## Li2CoHfF8 (lithium cobalt hafnium fluoride) in #82
PBE+U results
magnetic moment: 0.25 Bohr magnetons per atom

## Zn2NBr, atomically thin sheet, strained -2% along both in-plane axes
HSE06@PBE results
remark: doubtful
VBM depth below vacuum: 5.04 eV

## Nb3Ga2 intermetallic in #127
rSCAN results
cell volume per atom: 16.7 Å³/atom
experiment: volume 16.77 Å³/atom (diffraction)

## In2Ga3AlN6 (indium gallium aluminum nitride) in #8
SCAN results
calculated electronic band gap: 1.26 eV

## ScAlO3 in R32, +2% biaxial strain in the (0001) plane
PET-OMAD-S+D3(BJ) (machine-learned potential) results
E_strained − E_unstrained: 10.52 meV per atom
average in-plane stress (tensile positive): 8.510 GPa

## MoSi3C4 in P3m1
WC results
calculated electronic band gap: 0.00 eV

## SrAl2ZrO6 (strontium aluminum zirconium oxide) in #44
MACE-MPA-0 (machine-learned potential) results
formation energy per atom: -3.17 eV/atom

## Ta6GeSi in Pm-3, +2% biaxial strain in the (001) plane
DFT-LDA results
electronic DOS in a window of about ±0.2 eV centered on the Fermi energy: 1.051 states/eV per atom

## A15 Nb3Ge in Pm-3n
TPSS results
electronic DOS in a window of about ±0.2 eV centered on the Fermi energy: 1.353 states/eV per atom

## Ge4SSe2Te in #6, under uniaxial strain of -0.75% in the [100] direction
rev-vdW-DF2 results
calculated electronic band gap: 0.58 eV

## ordered Sn0.1Si0.4Ge0.5 in #8
PET-OMat-S (machine-learned potential) results
modulus of rigidity (Hill average): 44.26 GPa
Young's modulus (Voigt–Reuss–Hill average): 107.9 GPa

## CdHgSTe in #160, shear strain of +2.25% between the [1-100] and [0001] directions
PET-OMat-S (machine-learned potential) results
E_strained − E_unstrained: 0.433 meV per atom
shear stress component: 0.216 GPa